First-principles data

compound	symmetry	system	theory	computed minimum direct energy gap [eV]	experiment
AgTlS	Pnma	(010) surface, 4.3 Å film	HSE06	2.488	-
rhombohedral Cs5CuSb2	R-3m	(11-20) face, 9.5 Å film	HSE06	0.610	-
monoclinic ordered Hf0.6Zr0.4S0.4Se1.6	Cm	-	TM	0.770	-
wurtzite CdO	-	(11-20) face, 5.4 Å film	HSEsol	2.075	bulk CdO (Fm-3m): smallest direct gap 2.2 eV
orthorhombic MgInBr3	Pnma	(001) face, 22.7 Å film	HSE06@PBE	2.957	-
CaZrO3	R-3	(10-11) surface, 9.2 Å film	PBEsol	3.823	-
monoclinic HgPb2Br4	C2/m	(001) face, 21.7 Å film	HSE06	2.566	-
tetragonal K2NaTiOF5	I4mm	(100) face, 8.8 Å film	HSE06	5.919	-
monoclinic Si	P2_1/m	(001) face, 15.7 Å film, hydrogen-capped	HISS	1.173	bulk Si (Fd-3m): smallest direct gap 3.48 eV
Hf2TiO6	P42/mnm	-	HISS	5.172	-
monoclinic BaSF	C2/m	(100) face, 5.9 Å film	GLLB-SC	4.502	bulk BaSF (C2/m): band gap 2.7 eV (optical reflectance)
monoclinic ZrBrCl	P2_1/m	two-dimensional (2D) nanosheet, 2 layers	r²SCAN+D3(BJ)-ATM	0.581	-